First-principles data

2H-SnS2 [P-3m1] was studied in revPBE (remark: it relaxed far from the starting structure; the highest polar mode's), where its zone-center TO phonon frequency equals 333 cm^-1.
CrP4 [C2/c, no. 15] was studied in rev-vdW-DF2, where its net magnetization equals 0.00 Bohr magnetons per atom.
lacunar spinel GaV4Se8 [F-43m, no. 216] was studied in HSE06+D3, where its formation enthalpy equals -1.00 eV per atom.
Within BLYP, Ba4Ru3O10 [Cmce, no. 64] is found to have a computed minimum direct band gap of 0.20 eV.
potassium red bronze (KMo3O9) was studied in revPBE, where its formation enthalpy equals -1.90 eV per atom.
cubic ZnSe was studied in r²SCAN (remark: of the electrons alone, at long wavelengths), where its n equals 2.51. When it is measured, the refractive index is 2.66 (wavelength given as 500-600 nm).
Within rev-vdW-DF2, B3 BeS is found to have a mean atomic volume of 14.4 Å3/atom.
Cd4P2I3 [Pbca, no. 61] (on the r2SCAN+rVV10 structure) was studied in G0W0 from r²SCAN, where its computed band gap Eg equals 2.52 eV.
Pb2V2O5(SeO3)2 [P-1, no. 2] was studied in r²SCAN, where its a-axis length equals 6.860 Å, its lattice parameter c equals 9.868 Å, its interaxial angle alpha equals 96.61 deg, its ∠(a, c) equals 93.51 deg and its interaxial angle gamma equals 95.53 deg.
Ni3V2O8 [Cmce] was studied in DFT-LDA, where its mean atomic volume equals 9.9 Å3/atom. In the lab, Ni3V2O8 (Cmce) shows a volume of 10.70 Å³/atom (diffraction).
Within vdW-DF-cx, BaMn2P2 [I4/mmm, no. 139] is found to have a μ_spin(Mn) of 1.43 μB. Experimentally, it has an ordered moment of 4.2 μB (ThCr2Si2-type tetragonal, powder, for Mn, neutron diffraction).
Within rev-vdW-DF2, Au [Fm-3m] is found to have a polycrystalline shear modulus G of 20.2 GPa, an effective isotropic Young modulus Y of 58.2 GPa, a ν (polycrystalline) of 0.437, a c11 of 168 GPa, a c12 of 146 GPa and a c13 of 146 GPa. As measured, it has a shear modulus of 28 GPa (hard), a Young's modulus of 78.5 GPa (300 K), a Poisson's ratio of 0.42, a C11 of 186 GPa (fcc) and a C12 of 163.1 GPa (fcc, 300 K).
LaVO4 [P21/c] was studied in GGA-PBE, where its a-axis length equals 6.760 Å, its length of lattice vector b equals 7.342 Å, its lattice parameter c equals 8.457 Å and its ∠(a, c) equals 125.51 deg. Experiment gives it b = 7.276, c = 6.724 Å (monoclinic monazite, 300 K, P21/n setting, powder XRD, on the paper's own axes).
Within vdW-DF3-opt2, α-Tb is found to have a c33 of 86.2 GPa, a c44 of 21.7 GPa and a c66 of 25.4 GPa. As measured, it has a C33 of 72.25 GPa (single crystal, 295 K, ultrasonic pulse superposition) and a C44 of 21.6 GPa (295 K, measured values compiled by Hearmon).
α-BiB3O6 [C2] was studied in RPBE (remark: it relaxed far from the starting structure), where its incompressibility equals 47 GPa. When BiB3O6 (C2) is measured, the bulk modulus is 38 GPa (high-pressure powder XRD).
Within r²SCAN+D3, jadarite (NaLiHSiB3O8) is found to have an a-axis length of 6.707 Å, a length of lattice vector b of 13.744 Å, a lattice parameter c of 7.617 Å and a ∠(a, c) of 124.03 deg.
Pd2Si [P-62m, no. 189] was studied in r²SCAN0, where its formation enthalpy equals -0.86 eV per atom. Experiment gives it a formation enthalpy of -240 kJ/mol (298 K).
GaV4S8 [F-43m] was studied in optB86b-vdW, where its mean atomic volume equals 17.1 Å3/atom. In experiments on GaV4S8 (F-43m), the volume is 17.34 Å³/atom (diffraction).
scacchite (MnCl2) [R-3m] was studied in vdW-DF2, where its mean atomic volume equals 24.5 Å3/atom.
Within PBE+D3, RbSc(SeO3)2 [P63mc, no. 186] is found to have a formation enthalpy of -1.79 eV per atom.
Within r²SCAN, perovskite KCoF3 [Pm-3m] is found to have an energy required to separate the solid into free neutral atoms of 4.25 eV per atom.
B1 RbI was studied in r²SCAN, where its computed band gap Eg equals 4.42 eV. In experiments on RbI (Fm-3m), the band gap is 6.1 eV (rocksalt).
α-BeH2 [Ibam, no. 72] was studied in GGA-PBEsol, where its incompressibility equals 28 GPa.
RbOs2O6 [Fd-3m, no. 227] was studied in r²SCANh, where its computed band gap Eg equals 0.00 eV. Experimentally, RbOs2O6 (Fd-3m) has a band gap of 0 eV (a metal, no gap).